Simulation summary

Within GGA-PBEsol, tetragonal V$_2$TaTiGe$_2$ (#99) is found to have a DOS near E$_F$ (about ±0.2 eV) of 0.479 states/eV per atom, an arithmetic mean of the Voigt and Reuss shear moduli of 48.77 GPa, a Hill Young's modulus E$_H$ of 134.6 GPa, a second-order elastic constant C$_{11}$ of 222.6 GPa, a second-order elastic constant C$_{12}$ of 218.4 GPa and a second-order elastic constant C$_{13}$ of 109.2 GPa. orthorhombic Ga$_3$In$_3$Ba$_4$Si$_2$ (#44) was studied in PET-OMat-S (machine-learned potential), where its ω$_{max}$(Γ) of the simulation cell equals 281.0 cm^-1. orthorhombic Cu$_2$LiNaBr$_4$ (#23) was studied in HSE06 hybrid DFT, where its min. optical phonon freq. at Γ (imag. as negative) equals 32.07 cm^-1. Within WC, rhombohedral GaIn$_2$B$_6$ (#166) is found to have a volume of 11 Å^3/atom. Within MACE-MPA-0 (machine-learned potential), rhombohedral dimolybdenum nitride (#166) (external pressure of 2 GPa) is found to have a volume of 12 Å^3/atom. Experiment gives Mo2N (I41/amd) at ambient pressure a volume of 11.76 Å³/atom (diffraction). Within RPA@r²SCAN, trigonal TiCdTeO$_6$ (#149) is found to have a heat of formation of -1.9 eV per atom. Within SCAN, tetragonal Al$_2$W$_2$Ti (#127) is found to have a heat of formation of -0.1 eV per atom. orthorhombic zinc metavanadate (#38) (external pressure of 2 GPa) was studied in r2SCAN meta-GGA, where its volume equals 14 Å^3/atom. When ZnV2O6 (C2) at ambient pressure is measured, the volume is 11.07 Å³/atom (diffraction). Within HSE12+SOC, GeSbTe3 (P21/m) (remark: doubtful) is found to have a DOS near E$_F$ (about ±0.2 eV) of 0.436 states/eV per atom. Sn7Ge3PbSi (P3m1) was studied in PET-MAD-S 1.6 (machine-learned potential), where its K$_0$ equals 46 GPa. Within MACE-MPA-0+D3(BJ) (machine-learned potential), Rb4Sr4AsPBi2 (I4mm) is found to have a second-order elastic constant C$_{44}$ of 1.82 GPa and a ν$_H$ of 0.368. tetragonal Rh$_3$Zr$_2$Y (#123) was studied in PET-OMat-S (machine-learned potential), where its heat of formation equals -0.8 eV per atom. rhombohedral Mg$_7$S$_3$SeTe$_3$ (#160) was studied in r²SCAN0+SOC, where its calculated minimum direct energy gap equals 2.862 eV. Within SCAN, rhombohedral AlRbSe$_2$ (#166) is found to have a volume of 25 Å^3/atom. Within evGW@r²SCAN, rhombohedral TiNa$_3$F$_7$ (#160) is found to have a calculated E$_g$ of 10.9 eV. cubic PtSnGe (#216) was studied in r2SCAN meta-GGA (remark: without LO-TO splitting), where its highest phonon wavenumber at q = 0 (without LO–TO splitting) equals 158 cm^-1.